DFT results

Formula & Space group & Case & Functional & Remark & Result & experimental value \\
\hline
ErFeO3 & Pnma & - & PBE+D3 & of the electrons alone, at long wavelengths & refractive index 3.56; birefringence 0.261 & - \\
enargite-type Cu3PS4 & - & - & RPBE & - & calculated least direct gap 0.90 eV & - \\
body-centered cubic W & - & - & revPBE & - & volume 16.3 Å³ per atom & volume 15.85 Å³/atom (298 K, diffraction) \\
LiCrGe2O6 pyroxene & - & - & rVV10 & - & isotropic shear modulus 55.4 GPa; isotropic Young's modulus 141 GPa; isotropic Poisson's ratio 0.274; elastic constant C11 186 GPa; elastic constant C12 81.6 GPa; elastic constant C13 69.6 GPa & - \\
tetragonal BaTiO3 & No. 99 & - & optB86b-vdW & - & formation energy -3.36 eV per atom & formation enthalpy -1660 kJ/mol, or -3.441 eV/atom (298 K, Barin's thermochemical tables) \\
LuIr2 & Fd-3m & - & r2SCAN, corrected for spin-orbit coupling & - & formation energy -0.89 eV per atom & - \\
cubic indium telluride InTe & No. 225 & - & PBE0 & - & lattice constant a 6.217 Å & a = 6.16 Å (NaCl type, made at high pressure and temperature) \\
hexagonal InN & - & - & MS2 & - & isotropic shear modulus 51.9 GPa; isotropic Young's modulus 138 GPa; isotropic Poisson's ratio 0.330; elastic constant C11 212 GPa; elastic constant C12 108 GPa; elastic constant C13 91.3 GPa & C12 104 GPa (wurtzite, 300 K); InN (P63mc): C11 225 GPa (film, grazing-incidence inelastic x-ray scattering), C13 108 GPa (film, grazing-incidence inelastic x-ray scattering) \\
antifluorite Mg2Pb & - & - & HSE06+D3 & - & Debye temperature 280 K & Debye temperature 244 K \\
spinel ZnCr2O4 & - & - & r2SCAN+D4, with HSE06's ε∞ & - & static dielectric constant 9.2 & - \\
rhombohedral CoCO3 & No. 167 & - & vdW-DF-cx & in its own antiferromagnetic order & magnetic moment 0.00 μB per atom & - \\
Na & Im-3m & - & RPBE & - & lattice constant a 4.288 Å & a = 4.225 Å (bcc, at low temperature) \\
NaInO2 & R-3m & - & HSE06 hybrid DFT & - & lattice constant a 3.238 Å; lattice constant c 16.391 Å & a = 3.235 Å (rhombohedral delafossite, hexagonal setting) \\
inverse Heusler Fe2CoGa & - & - & DFT (PBE) & - & magnetic moment 1.32 μB per atom & Fe2CoGa (L2_1, Fm-3m): saturation moment per atom 1.27 μB \\
perovskite RbMnF3 & - & - & revPBE+D3 & - & calculated least direct gap 3.22 eV & - \\
CdSc2S4 & Fd-3m & on the r2SCAN structure & PBEsol-1/2 & - & calculated band gap 2.29 eV & optical gap 2.3 eV (spinel, optical absorption) \\
CsInTe2 & C2/c & - & HSE06+D3 & it relaxed far from the starting structure & calculated least direct gap 2.39 eV & - \\
orthorhombic PtSi & - & - & revPBE & - & formation energy -0.65 eV per atom & formation enthalpy -120 kJ/mol (298.15 K) \\
orthorhombic neodymium telluride Nd2Te3 & No. 62 & - & SCAN & - & lattice constant a 12.332 Å; lattice constant b 4.427 Å; lattice constant c 12.024 Å & a = 12.186, b = 4.387, c = 11.869 Å (153 K, diffraction, on the paper's own axes) \\
spinel FeV2O4 & - & - & r2SCAN meta-GGA & - & lattice constant a 8.377 Å & a = 8.445 Å (powder XRD) \\
tetragonal Na3PS4 & No. 114 & - & vdW-DF2 & - & lattice constant a 7.064 Å; lattice constant c 7.220 Å & a = 6.952, c = 7.076 Å (tetragonal, diffraction) \\
rhombohedral chromium oxide Cr2O3 & No. 167 & - & BEEF-vdW & without LO-TO splitting & highest zone-center phonon 606 cm⁻¹ & - \\
monoclinic Hg2SO4 & No. 13 & - & DFT (PBE) & - & calculated band gap 2.21 eV & - \\
colquiriite LiCaAlF6 & - & - & DFT-LDA & - & volume 10.9 Å³ per atom & volume 11.63 Å³/atom (diffraction) \\